First-principles data

MnW4I14 [Cm] by r2SCAN+U+rVV10 → V/N 37.5 Å³ per atom
Zr2Pb15S3 [P-6m2] by r2SCAN → V/N 28.4 Å³ per atom
RhTeI [C2/m] by r2SCAN+D3 → V/N 27.9 Å³ per atom
Li2CrNbO4 [P63/mmc] by r2SCAN → V/N 9.1 Å³ per atom
Na2Ag2SnS4 [Ibam] by r2SCAN+rVV10 → V/N 23.0 Å³ per atom
GdSc3(BO3)4 [R32] by r2SCAN → V/N 10.9 Å³ per atom
Pd3Sb [Cmcm] by r2SCAN → V/N 16.4 Å³ per atom
Ta4NbB5 [Cmcm] by PBE → V/N 11.4 Å³ per atom
Ni3MoO6 [C2] by r2SCAN+U → V/N 11.0 Å³ per atom
KCu2O4 [Fmmm] by r2SCAN → V/N 15.3 Å³ per atom
CaReO3 [R-3] by r2SCAN → V/N 12.9 Å³ per atom
TaRhP [Pnma] by r2SCAN → V/N 14.1 Å³ per atom
NaCl-type PaN by r2SCAN → V/N 15.1 Å³ per atom
β-BaCu2S2 by r2SCAN → V/N 19.1 Å³ per atom; vs experimental value: BaCu2S2 (Pnma): volume 19.51 Å³/atom (diffraction)
MnCoNi2 [P4/mmm] by r2SCAN → V/N 11.4 Å³ per atom
Y2Mo2O7 pyrochlore by r2SCAN → V/N 12.3 Å³ per atom; vs experimental value: volume 12.17 Å³/atom (diffraction)
C7N2S2F5 [C2/c] by r2SCAN+D4 → V/N 13.3 Å³ per atom; vs experimental value: volume 13.67 Å³/atom (180 K, diffraction)
BeNi2OF4 [I41/amd] by r2SCAN+U → V/N 11.0 Å³ per atom
LiMnCrF6 [P321] by r2SCAN+U → V/N 11.4 Å³ per atom
HfPtGe [P-62m] by r2SCAN → V/N 16.9 Å³ per atom
Ag2AuSbTe3 [Cc] by r2SCAN+rVV10 → V/N 28.7 Å³ per atom
CePtSi [Imm2] by r2SCAN → V/N 20.0 Å³ per atom
Os3Al3Si4 [Im-3m] by PBE → V/N 16.1 Å³ per atom
Ti4Nb2C3I6 [C2/m] by r2SCAN+D4 → V/N 20.6 Å³ per atom